First-principles data

formula & space group & case & experiment & theory & result \\
\hline
tetragonal Ag2 Mo3 Si5 & P4/nmm & - & - & r2SCAN & states at Fermi level 0.22 per eV per atom \\
orthorhombic Ni3 Pd1 Sb3 & Cmcm & - & - & r2SCAN+rVV10 & formation energy -0.2 eV/atom \\
Sr2CoSe4 & P21/c & - & - & r2SCAN & density 5.17 g/cm³; energy above competing phases 54 meV/atom; cohesive energy 4.08 eV/atom; states at Fermi level 0.13 per eV per atom \\
orthorhombic F2 N1 Nb1 & Pbca & - & - & r2SCAN+rVV10 & formation energy -2.5 eV/atom \\
Ta2W2C3 & R-3m & (10-17) surface & - & r2SCAN & surface energy 1.8 J/m2 \\
hexagonal C3 Os1 Re4 W1 & P-6m2 & - & - & r2SCAN & volume 12 Å³/atom \\
tetragonal Co1 Ga2 & P4/mmm & - & - & r2SCAN & density 7.51 g/cm³; energy above competing phases -11 meV/atom; cohesive energy 3.67 eV/atom; states at Fermi level 0.52 per eV per atom \\
bilayer Ruddlesden-Popper Sr3Mo2O7 & - & - & - & r2SCAN & strongest hopping in the frontier d bands 0.425 eV; spread of the frontier d orbitals' levels 0.03 eV; width W of the frontier d bands 3.75 eV; dimensions in which the strong hoppings join the ions 2 \\
trigonal Mn3 Ti1 V1 Zr1(10-11) & P-3m1 & - & - & r2SCAN & surface energy 2.1 J/m2 \\
HP-bismuth sesquioxide & - & - & Bi2O3 (P-421c): volume 16.88 Å³/atom (diffraction) & r2SCAN & volume 16 Å³/atom \\
tetragonal Al3 Co1 Fe1 & P4mm & - & - & r2SCAN & formation energy -0.3 eV/atom \\
monoclinic Ni3 Sn4 & C2/m & - & - & PBEsol+DMFT at 600 K with a fixed double counting & magnetic ions' share of the states at the poorer edge of the gap by DMFT, taken as 0 if there is no gap or a wide band sets it 0.00 % \\
monoclinic C4 La1 Mn4 & Cm & - & - & r2SCAN & volume 12 Å³/atom \\
Sr2YMnO5 & Pmma & - & - & r2SCAN+U & formation energy -3.0 eV/atom \\
monoclinic Cu1 Hf1 Ni1 O4 & Pc & - & - & r2SCAN+U & formation energy -2.2 eV/atom \\
triclinic C28H30O2N8Se8S4 & P-1 & - & - & HSE06+D3 & calculated least direct gap 2.34 eV; density 2.20 g/cm³; energy above competing phases 304 meV/atom \\
trigonal N2 Ta3 & P-31m & - & - & r2SCAN & density 15.54 g/cm³; cohesive energy 7.78 eV/atom; states at Fermi level 0.362 per eV per atom \\
orthorhombic Ga3 Mo1 Zr1 & Pmma & - & - & r2SCAN & density 7.78 g/cm³; energy above competing phases 148 meV/atom; cohesive energy 4.28 eV/atom; states at Fermi level 0.54 per eV per atom \\
tetragonal Al1 Mn4 Mo1 Nb1 Sn1 & P4/mmm & - & - & r2SCAN+rVV10 & density 7.48 g/cm³; energy above competing phases 49 meV/atom; cohesive energy 4.36 eV/atom; states at Fermi level 0.41 per eV per atom \\
orthorhombic Ag1 Al1 S4 Zr1 & Imma & - & - & r2SCAN & density 4.07 g/cm³; energy above competing phases 58 meV/atom; cohesive energy 4.65 eV/atom \\
monoclinic Be2 Li2 O4 Zn1 & Cm & - & - & r2SCAN & formation energy -2.2 eV/atom \\
rhombohedral Bi1 Ni2 O6 Sc1 & R3 & - & - & r2SCAN+U & magnetic moment 0.0 μB/atom \\
V2AuGe & P1 & - & - & r2SCAN & magnetic moment 0.0 μB/atom \\
tetragonal Nb2 O5 Zr1 & I-4m2 & - & - & r2SCAN & formation energy -2.9 eV/atom \\
rhombohedral ordered Hg0.2Cd0.8Te & R3m & - & - & AMSET (on r2SCAN's bands) & mobility of electrons in the cell 1163.9 cm²/(V s); mobility of holes in the cell 69.5 cm²/(V s) \\
MgAl2Se4 & C2/m & - & - & r2SCAN & volume 21 Å³/atom \\
ZnSc2CrO6 & P1 & - & - & r2SCAN+U & density 4.59 g/cm³; energy above competing phases 71 meV/atom \\
tetragonal Cr1 Mn1 Nb1 O6 & P42nm & - & - & r2SCAN+U & bulk modulus 231 GPa \\
orthorhombic Cl1 P1 Si3 & Pmn21 & - & - & r2SCAN+rVV10 & density 2.27 g/cm³; cohesive energy 4.26 eV/atom \\
cubic La3 O11 Os3 & Pn-3 & - & - & r2SCAN & formation energy -2.3 eV/atom \\
trigonal In3 O3 Sc1 & P-3m1 & - & - & r2SCAN & formation energy -2.0 eV/atom \\
orthorhombic Ac2 I3 N1 & Pbcn & - & - & G0W0@r2SCAN & calculated excess of the least direct gap over the band gap by G0W0, before the exciton 0.02 eV \\